Computed values

CrNiTe2 (space group P-3m1), (11-20) surface plane, 4.0 Å film / PBE (remark: doubtful) / D(E) averaged from about 0.2 eV below to about 0.2 eV above EF 0.449 states/eV per atom / DOS spin polarization near EF 66.26 % / largest single-site spin moment (m_max) 2.979 Bohr magnetons
CdZn2S3 (space group I-4m2), arsenic dopant on a sulfur site (next to 2 Cd and 2 Zn), 1 in 15 / PBE0 (remark: doubtful) / theoretical widest DOS gap near the Fermi level EF 1.773 eV
Fe2CoNi (space group P4/mmm) / PBEsol / D(E) averaged from about 0.2 eV below to about 0.2 eV above EF 1.169 states/eV per atom / mean magnitude of the group velocity on the Fermi surface 2.490 10⁵ m/s / DOS spin polarization near EF -74.68 % / largest single-site spin moment (m_max) 2.714 Bohr magnetons
ScAgP2S6 (space group P-31c), sheet, 1 layer / LDA (remark: doubtful) / harmonic mean of the directional hole effective masses 0.688 m_0
C15 ZrNi2 / PBEsol / D(E) averaged from about 0.4 eV below to about 0.4 eV above EF 1.020 states/eV per atom
ordered Mo0.5W0.5S2 (space group C2/m) / PBE+D3(BJ) / average volume per atom 17 Å^3/atom
silicon monophosphide, selenium dopant on a phosphorus site (site 3 of 3) in a sheet, 1 in 18 / PBE (remark: doubtful) / work function Φ 4.0 eV
HfZrSi2, (010) film, about 11 Å thick (on the ordered crystal's own axes) / PBE / work function Φ 3.9 eV
W2MoN3 (space group P-6m2), under +2% of biaxial strain in the (0001) plane / PBE / D(E) averaged from about 0.4 eV below to about 0.4 eV above EF 0.546 states/eV per atom
Hf2ZrC3 (space group Immm) / LDA / a-axis lattice constant 3.251 Å / unit cell dimension b 4.598 Å / c 9.755 Å / D_calc 11.03 g/cm^3 / average nearest-neighbour interatomic distance 2.291 Å / shortest interatomic distance 2.287 Å
BVS4 (space group I-4) / PET-OMat-S (machine-learned potential) / Voigt–Reuss–Hill shear modulus 13.55 GPa / Hill Young's modulus EH 33.18 GPa / single-crystal elastic constant C11 31.92 GPa / single-crystal elastic constant C12 4.16 GPa / single-crystal elastic constant C13 18.17 GPa / single-crystal elastic constant C33 54.43 GPa
ordered In0.5Ga0.5As0.5Sb0.5 (space group Pmm2) / LDA / theoretical electronic band gap 0.0 eV
α-aluminium, (111) surface plane, 11.7 Å film / PBE / D(E) averaged from about 0.2 eV below to about 0.2 eV above EF 0.475 states/eV per atom
ordered Hf0.25Zr0.25Ti0.5O2 (space group I-4m2), neutral vacancy on the titanium sublattice (site 2 of 2), 36-atom cell, from the pure elements / PW91 (remark: doubtful: it includes the strain energy of another functional's geometry) / energy of formation 14.4 eV
PbSiGe2 (space group R3m), (11-20) surface plane, 8.5 Å film / PBE (remark: doubtful) / D(E) averaged from about 0.2 eV below to about 0.2 eV above EF 0.230 states/eV per atom
germanium(IV) oxide (space group I4_1/amd), neutral vacancy on the oxygen sublattice, 30-atom cell, Ge-rich / PET-OMat-S (machine-learned potential) / energy of formation 1.8 eV
face-centered cubic metallic silver / r2SCAN / average volume per atom 17 Å^3/atom [lab value: volume 17.05 Å³/atom (293 K, diffraction)]
Mg3H2Cl4, (100)-oriented slab, about 7 Å thick (on the ordered crystal's own axes), with I for the outermost Cl / PBEsol / E_vac − E_VBM 5.7 eV
ThPtSn (space group F-43m), Zr substituting for Th, 1 in 8 / r2SCAN / theoretical widest DOS gap near the Fermi level EF 0.863 eV / theoretical highest occupied to lowest unoccupied eigenvalue gap 0.863 eV
Sc5AlN6 (space group C2/m), (100) surface, 20.1 Å film / LDA (remark: doubtful: the gap is so narrow that the bands may be crossed or inverted) / theoretical lowest direct bandgap 0.027 eV
rutile-type zinc(II) fluoride, (001) surface plane, 4.7 Å film / PBEsol / E_vac − E_VBM 7.8 eV
MgNiO2 (space group R-3m), neutral vacancy on the oxygen sublattice, 28-atom cell / PBE / net spin magnetic moment per cell 12 Bohr magnetons / largest single-site spin moment (m_max) 1.542 Bohr magnetons
gallium monosulfide, tellurium dopant on a sulfur site in a sheet, 1 in 18 / PBE / a-axis lattice constant 3.671 Å / height difference Δz between the highest and lowest atoms 5.117 Å / ⟨d⟩ from the doped site to its 3 NNs 2.645 Å / relative change in area per atom 1.375 %
Ag3Pd (space group Pm-3m), (111) surface plane, 7.1 Å film / EAM (force field) / surface formation energy 1.0 J m⁻²